Calculated properties

Q: What does hybrid DFT (HSE06) give for ThNF [F-43m]?
A: The calculated least direct gap is 5.01 eV and the density is 9.66 g/cm³.
Experiment gives ThNF (R-3m) a band gap of 3.0 eV (approximate experimental value).

Q: What does DFT (r2SCAN) give for orthorhombic LuRhO₃ [Pnma, orthorhombic]?
A: The calculated least direct gap is 1.37 eV.
Experiment gives it a band gap of 2.2 eV.

Task: estimate the hybrid DFT (HSE06) result for tetragonal LiGaGeSe₄ [I4̄, tetragonal].
Answer: calculated least direct gap 2.93 eV

Task: estimate the hybrid DFT (HSE06) result for orthorhombic CsDyCdSe₃ [Cmcm, orthorhombic] (remark: 4f levels left out).
Answer: calculated least direct gap 3.11 eV
As measured, it has a band gap of 2.57 eV (single crystal, (010) face).

Task: estimate the DFT (r2SCAN) result for LiTlO2 [I-42d].
Answer: calculated least direct gap 0.91 eV

Task: estimate the DFT (r2SCAN) result for tetragonal FeAl₃Si₂ [I4̄2m, tetragonal].
Answer: calculated least direct gap 0.40 eV

Q: What does PBE0 give for trigonal Cs₂ZrF₆ (cesium hexafluorozirconate) [P3̄m1, trigonal]?
A: The calculated least direct gap is 10.06 eV, the density is 4.23 g/cm³ and the energy above competing phases is -38 meV/atom.

Q: What does hybrid DFT (HSE06) give for orthorhombic K₃LaSb₂ [Ibam, orthorhombic]?
A: The calculated least direct gap is 1.80 eV.